{"formula": "Bi2TlF7", "sg": "Cmmm", "xc": "hybrid DFT (HSE06)", "calculated minimum direct energy gap [eV]": 4.96}
{"formula": "V2NaO4", "sg": "C2/c", "xc": "r2SCAN+U", "calculated minimum direct energy gap [eV]": 0.48}
{"formula": "K2NaAlAs2", "sg": "Ibam", "xc": "hybrid DFT (HSE06)", "calculated minimum direct energy gap [eV]": 2.17}
{"formula": "TaLiO2", "sg": "R3m", "xc": "hybrid DFT (HSE06)", "calculated minimum direct energy gap [eV]": 2.75}
{"formula": "SnAg2F7", "sg": "C2/c", "xc": "hybrid DFT (HSE06)", "calculated minimum direct energy gap [eV]": 0.78}
{"formula": "KSi2O5H", "sg": "C2/m", "xc": "hybrid DFT (HSE06)", "calculated minimum direct energy gap [eV]": 6.72}
{"formula": "AlSr2SbO6", "sg": "Fm-3m", "xc": "hybrid DFT (HSE06)", "calculated minimum direct energy gap [eV]": 4.13, "calculated energy gap including spin-orbit interaction [eV]": 4.13}
{"formula": "ScAlCO", "sg": "R-3m", "xc": "hybrid DFT (HSE06)", "calculated minimum direct energy gap [eV]": 2.43}
{"formula": "tetragonal Na3PS4", "sg": "P-421c", "xc": "hybrid DFT (HSE06)", "calculated minimum direct energy gap [eV]": 3.33, "experiment": "band gap = 4.05 eV (powder, UV-vis diffuse reflectance)"}
{"formula": "Ca2MoO4", "sg": "Pbca", "xc": "hybrid DFT (HSE06)", "calculated minimum direct energy gap [eV]": 1.75}
{"formula": "half-Heusler PdTiGe", "xc": "hybrid DFT (HSE06)", "calculated minimum direct energy gap [eV]": 2.00, "calculated energy gap including spin-orbit interaction [eV]": 0.95}
{"formula": "CdLiRbO2", "sg": "C2/m", "xc": "hybrid DFT (HSE06)", "calculated minimum direct energy gap [eV]": 2.68}
{"formula": "HfMoSb4", "sg": "Cm", "xc": "PBE0", "calculated minimum direct energy gap [eV]": 0.12, "ρ [g/cm^3]": 9.32}
{"formula": "Ba2CaWO6", "sg": "I4/m", "xc": "hybrid DFT (HSE06)", "calculated minimum direct energy gap [eV]": 4.37, "calculated energy gap including spin-orbit interaction [eV]": 4.33, "experiment": "optical gap = 3.6 eV (at room temperature, from the onset of optical absorption)"}
{"formula": "ZrSrTeO6", "sg": "P312", "xc": "DFT (r2SCAN)", "calculated minimum direct energy gap [eV]": 3.53}
{"formula": "SrCdC2O6", "sg": "R-3", "xc": "hybrid DFT (HSE06)", "calculated minimum direct energy gap [eV]": 6.10}
{"formula": "Mg5TeS4", "sg": "I4/mmm", "xc": "hybrid DFT (HSE06)", "calculated minimum direct energy gap [eV]": 2.94}
{"formula": "VO", "sg": "Pmmn", "xc": "hybrid DFT (HSE06)", "calculated minimum direct energy gap [eV]": 3.60, "ρ [g/cm^3]": 5.64, "E_hull (compound itself excluded from the hull) [meV atom⁻¹]": -39, "experiment": "VO (Fm-3m): density = 5.758 g/cm³"}
{"formula": "InZn2PN4", "sg": "Pmn21", "xc": "hybrid DFT (HSE06)", "calculated minimum direct energy gap [eV]": 2.88}
{"formula": "Co2KSe3", "sg": "P21/m", "xc": "r2SCANh", "calculated minimum direct energy gap [eV]": 1.37, "ρ [g/cm^3]": 4.80, "E_hull (compound itself excluded from the hull) [meV atom⁻¹]": 111}
{"formula": "LiAsTeO6", "sg": "R3", "xc": "hybrid DFT (HSE06)", "calculated minimum direct energy gap [eV]": 3.15, "calculated energy gap including spin-orbit interaction [eV]": 3.12}
{"formula": "anti-Ruddlesden–Popper Ca4As2O", "sg": "I4/mmm", "xc": "hybrid DFT (HSE06)", "calculated minimum direct energy gap [eV]": 2.19, "calculated energy gap including spin-orbit interaction [eV]": 1.85}
{"formula": "HfGdF7", "sg": "P21", "xc": "hybrid DFT (HSE06)", "calculated minimum direct energy gap [eV]": 9.27}
{"formula": "Na3ScCl6", "sg": "P21/c", "xc": "hybrid DFT (HSE06)", "calculated minimum direct energy gap [eV]": 5.65}